Calculated properties

compound  space group  system  expt.  theory  remark  result
Y$_7$Pt$_3$  P6$_3$mc, no. 186  -  -  DFT-r2SCAN  -  degree of elongation of the equilibrium particle shape 1; flatness of the equilibrium crystal shape 1.009; fraction of the Wulff shape covered by the predominant {hkl} family 28 %; weighted surface energy γ̄ (Wulff shape) 1.10 J/m2; formation energy of a 5-nanometer particle -0.658 eV per atom; sphericity of the Wulff shape 0.98
Sc$_4$Zn$_3$Al  R-3m, no. 166  -  -  DFT-r2SCAN  -  bulk modulus B$_0$ 82 GPa
Zr$_3$GeN$_2$  P6$_3$/mmc, no. 194  Si interstitial  -  DFT-r2SCAN  with the framework broken  binding energy of a single interstitial Si atom -1.13 eV
SrBiFeTiO6  R3  -  -  r2SCAN+U+rVV10  -  shear modulus G 71 GPa; Young's modulus 180 GPa
Ni2Si3  P63/mmc  (10-13) surface, no spin  -  DFT-r2SCAN  -  E$_{vac}$ − E$_F$ 4.51 eV
Ba$_2$N  R-3m, no. 166  neutral vacancy on the N sublattice  -  DFT-r2SCAN  -  vacancy-induced change in total magnetic moment 0.00 μB
Mg2B2O5  P-1  -  -  DFT-HSE06  -  calculated minimum direct band gap 7.30 eV
ZnIn$_2$SnP$_4$  I-42m, no. 121  Si substitutional on P  -  the study of a defect (r2SCAN, against HSE06's band edges)  -  defect formation enthalpy at mid-gap E$_F$ under the growth conditions most favourable to the defect 1.67 eV
Ru3Ir5  I-4m2  -  -  DFT-r2SCAN  -  shear modulus G 245 GPa; Young's modulus 600 GPa
fcc Tl  -  no spin  Tl (P63/mmc): volume = 28.04 Å³/atom (5 K, diffraction)  DFT-r2SCAN  -  cell volume per atom 29.8 Å³/atom
AlGeP  P3m1  (11-20) surface  -  r2SCAN+rVV10  -  surface energy per unit area 1.21 J/m2
orthorhombic AgInS$_2$  -  -  -  the Wannier-Mott model (on r2SCAN's masses and permittivity)  by the Wannier-Mott model  calculated electron–hole binding energy counted in the optical gap E$_{opt}$ 0.03 eV
CuAlCr$_4$S$_8$  F-43m, no. 216  -  -  DFT-r2SCAN  -  cell volume per atom 17.5 Å³/atom
TiAl2Si  I4/mmm  (112) surface  -  RPBE  -  H adsorption energy (RPBE) -0.04 eV; *CH$_3$ adsorption energy ΔE from RPBE 0.83 eV; E$_{ads}$(H) − E$_{ads}$(CH$_3$) (RPBE) -0.86 eV
YGaTeO6  P-31c  (10-11) surface  -  DFT-r2SCAN  may be polar  surface energy per unit area 1.44 J/m2
NaFe(SeO$_3$)$_2$  Pna2$_1$, no. 33  -  -  r2SCAN+U  -  magnetization M 0.00 μB per atom